MACE-MPA-0 (machine-learned potential) gives FeMn$_3$B$_4$ (space group Pm) a V/N of 7.9 Å³ per atom.
GGA-PBEsol gives Eu$_2$PBr (space group R$\bar{3}$m) a V/N of 26.8 Å³ per atom. In experiments on Eu2PBr (R-3m), the volume is 30.39 Å³/atom (diffraction).
HSE predicts that TiNb2Ge6 (space group C222) has a V/N of 15.8 Å³ per atom.
GGA-PBEsol predicts that Hg$_3$Pd$_6$Mg$_3$La$_2$Sr (space group F222) has a V/N of 21.2 Å³ per atom.
PET-OMat-S (machine-learned potential) predicts that Zr2PdPtIn4 (space group P4/mmm) has a V/N of 20.1 Å³ per atom.
PET-OMAD-S+D3(BJ) (machine-learned potential) gives rhombohedral BiI3 (space group R-3) a V/N of 37.7 Å³ per atom. As measured, it has a volume of 42.23 Å³/atom (diffraction).
GGA-PBEsol predicts that ordered In$_{0.6}$Ga$_{0.4}$Te (space group C2/m) has a V/N of 27.3 Å³ per atom.
MACE-MPA-0 (machine-learned potential) predicts that Al$_4$Cu$_2$Co (space group C2/m) has a V/N of 13.5 Å³ per atom.
SevenNet-0 (machine-learned potential) predicts that RbK2H2F (space group I4/mmm) has a V/N of 22.6 Å³ per atom.
MACE-MPA-0 (machine-learned potential) predicts that Al$_2$BaS$_4$ (space group I422) has a V/N of 26.0 Å³ per atom.
GGA-PBEsol gives HfBa$_2$Se$_4$ (space group P2$_1$/m) a V/N of 32.0 Å³ per atom.
r²SCAN predicts that Al$_2$ZnY$_3$ (space group P$\bar{3}$m1) has a V/N of 23.2 Å³ per atom.
PET-MAD-S 1.6 (machine-learned potential) gives In5P4As (space group R-3m) a V/N of 21.2 Å³ per atom.
GGA-PBEsol gives Ba$_2$Ca$_2$SbBiS (space group I4mm) a V/N of 34.7 Å³ per atom.
r²SCAN gives Ta$_4$TiC$_4$ (space group I4/m) a V/N of 12.1 Å³ per atom.
GGA-PBEsol predicts that Ni$_6$SbTe$_2$ (space group I4mm) has a V/N of 14.8 Å³ per atom.